Calculated properties

r2SCAN+rVV10 run on GeAsS (P-1) finished: formation energy per atom = -0.17 eV/atom
r2SCAN run on ZnSiAsP (Cc), temperature: 300 finished: maximum directional lattice thermal conductivity at 300 K from the Boltzmann transport equation with r2SCAN = 24.89 W/mK, isotopically pure average lattice thermal conductivity at 300 K (r2SCAN, BTE) = 23.13 W/mK, four-phonon scattering rate of heat-carrying phonons normalized to their total rate at 300 K (Boltzmann equation, r2SCAN functional) = 6.2 %, phonon mean free path at which the normalized cumulative κL reaches 0.5 (BTE with r2SCAN, T = 300 K) = 383.1 nm, lattice thermal conductivity along the a axis at 300 K from the Boltzmann transport equation with r2SCAN = 21.86 W/mK, κL along b at 300 K (r2SCAN, phonon BTE) = 20.77 W/mK
r2SCAN run on barium copper silicide (BaCuSi) (P6_3/mmc), spin-orbit: if heavy finished: line resistivity at 8 nm linewidth and 300 K (square cross-section, r2SCAN with any spin-orbit coupling correction) = 30.2 μΩ cm
r2SCAN+rVV10 run on CsTe4Se2 (P1) finished: formation energy per atom = -0.33 eV/atom
r2SCAN run on CuNb2CS2 (P3m1) finished: mass per unit volume = 6.13 g/cm³, E_hull (compound itself excluded from the hull) = 36 meV per atom, E_coh = 5.90 eV/atom, density of states at the Fermi level = 0.25 per eV per atom
r2SCAN run on strontium gallium telluride (SrGa2Te4) (Cccm) finished: high-frequency dielectric constant ε∞ (r2SCAN) = 8.13
r2SCAN run on BaSbO2Cl (Cmcm) finished: average volume per atom = 21.1 A^3/atom; vs expt.: volume = 20.63 Å³/atom (diffraction)
Boltzmann equation in r2SCAN+U run on Ga4V2O9 (P-3c1) (remark: without scattering by spins) finished: ratio of κph along the most conductive direction to that along the least conductive (300 K, Boltzmann equation, r²SCAN+U) = 1.64, smallest principal value of the lattice thermal conductivity tensor at 300 K from the Boltzmann transport equation with r²SCAN+U = 4.78 W/mK, κl,avg (300 K, phonon BTE, r2SCAN+U) = 5.80 W/mK, r2SCAN+U direction-averaged lattice thermal conductivity κL for 50 nm grains at 300 K = 3.9 W/mK
r2SCAN run on barium magnesium germanide (BaMg2Ge2) (I4/mmm) finished: phonon-limited resistivity along the most conductive direction at 300 K = 60.31 μΩ cm
HSE06 run on strontium aluminum niobium oxide (Sr2AlNbO6) (Fm-3m) finished: largest eigenvalue of the κl tensor at 300 K (HSE06 + BTE) = 8.68 W/mK
rev-vdW-DF2 run on hexagonal Bi2Ge2Te5 (P-3m1) finished: average volume per atom = 31.3 A^3/atom
r2SCAN run on scandium nickel germanide (Sc6Ni16Ge7) (Fm-3m), (111) facet finished: surface energy σ = 1.81 J/m²
PBEsol run on titanium vanadium germanide (Ti3V2Ge3) (P6_3/mcm) finished: average volume per atom = 14.7 A^3/atom
r2SCAN run on CaBPO5 (P3121) finished: K0 = 107 GPa
the Boltzmann equation for a metal (on r2SCAN's electron-phonon coupling, with PBEsol's spin-orbit correction) run on Th5Sc3 intermetallic (Cmmm), spin-orbit: if heavy finished: resistivity due to phonon scattering at 300 K, calculated with the r2SCAN functional and any correction for spin-orbit interaction = 96.28 μΩ cm, phonon-limited resistivity at 300 K along the most conductive direction (r2SCAN, with any spin-orbit correction) = 87.10 μΩ cm, ρ_max/ρ_min over directions (r2SCAN, SOC-corrected where applicable) = 1.34, electron MFP at 300 K (r²SCAN, incl. SOC correction if any) = 2.0 nm, Drude momentum relaxation time of electrons at 300 K in r2SCAN, with any spin-orbit coupling correction included = 5.4 fs, line resistivity at 8 nm linewidth and 300 K (square cross-section, r2SCAN with any spin-orbit coupling correction) = 108.8 μΩ cm
r2SCAN run on yttrium iridium oxide (Y2IrO6) (P2_1/c) finished: average volume per atom = 13.0 A^3/atom
r2SCAN+rVV10 run on gallium aluminum sulfide (GaAlS3) (Cc) finished: K0 = 41 GPa
HSE06 run on barium gadolinium copper oxide (Ba2GdCu3O6) (P4/mmm), temperature: 300 (remark: without scattering by spins) finished: largest eigenvalue of the κl tensor at 300 K (HSE06 + BTE) = 4.65 W/mK, direction-averaged LTC in the isotopically pure limit at 300 K (phonon BTE at the HSE06 level) = 3.75 W/mK, HSE06 lattice thermal conductivity in the a direction at 300 K from the phonon BTE = 4.65 W/mK, lattice contribution to the thermal conductivity along b at 300 K (Boltzmann transport, HSE06 hybrid functional) = 4.65 W/mK, lattice thermal cond. κ_latt ∥ c (T = 300 K, HSE06, Boltzmann eq.) = 1.91 W/mK
r2SCAN run on scandium platinum silicide (Sc2Pt3Si2) (Pbam) finished: formation energy per atom = -1.27 eV/atom
r2SCAN+rVV10 run on Gd2Ni2Cl (P-6m2) finished: phonon mean free path at which the normalized cumulative κL reaches 0.5 (BTE with r2SCAN, T = 300 K) = 4.7 nm, four-phonon scattering rate of heat-carrying phonons normalized to their total rate at 300 K (Boltzmann equation, r2SCAN functional) = 12.6 %
PBEsol, with HSE06's band energies run on ZnAlPS (R3m) finished: percentage of n-type resistivity due to acoustic-phonon scattering, rounded to the nearest 5% = 10 %, electron transport lifetime τtr = 46 fs, electron mobility along the highest-mobility axis (full matrix elements) = 220 cm2/V·s, abs(S) at ne = 10¹⁸ cm⁻³ (same model) = 410 μV/K, conduction-band density-of-states mass from the HSE06 band structure = 0.82 m₀, μe ⊥ c (tetragonal, trigonal or hexagonal) = 220 cm2/V·s
r2SCAN run on MnRh (Pm-3m) (remark: the magnetic order is undecided) finished: largest atom-resolved magnetic moment = 3.89 μB, μ0M = 0.00 T, abs((N_↑ − N_↓)/(N_↑ + N_↓)) at EF = 0.00 %, min(E_non-FM) − EFM = -1 meV per magnetic atom; vs expt.: MnRh (tetragonal CuAu (L1_0) type, P4/mmm): ordered moment = 2.3 μB (for Mn, 77 K, neutron diffraction)
r2SCAN+rVV10 run on hafnium telluride (Hf2Te3) (R-3), (11-20) facet finished: E_vac − EF = 4.58 eV
BSE on r2SCAN run on BaAgSeF (P4/nmm) finished: X-ray linear dichroism (XLD) at the fluorine K edge = 0.53 Mb, energy of the first F K-edge peak below the conduction band minimum (BSE) = -0.6 eV
a calculation of effective masses (r2SCAN on HSE06's structure, without spin-orbit coupling) run on rutile GeO2 (P42/mnm) finished: splitting between the spin-up and spin-down valence band maxima = 0.00 eV
r2SCAN run on chalcopyrite CuBSe2 (I-42d), (102) surface finished: surface energy σ = 0.38 J/m²
r2SCAN+rVV10 run on Ra3Sr3Sb2N2 (P63/mmc), (10-12) surface finished: surface energy σ = 0.70 J/m²
PBEsol run on Ti3Zn2Ga intermetallic (Cmmm), (100) facet finished: surface energy σ = 1.91 J/m²
r2SCAN+rVV10 run on Ti2Nb3Mo4 intermetallic (P-3m1), (0001) facet finished: surface energy σ = 2.72 J/m²
G0W0 with spin-orbit coupling run on strontium rhenium nitride (SrReN3) (C2/c) finished: calculated bandgap = 3.29 eV
r2SCAN+rVV10 run on SrLaCuGaO5 (Cc) finished: mass per unit volume = 6.03 g/cm³, E_hull (compound itself excluded from the hull) = 10 meV per atom, E_coh = 5.60 eV/atom
r2SCAN run on (100)-oriented Sr3SiO surface (Pnma) finished: surface energy σ = 0.64 J/m²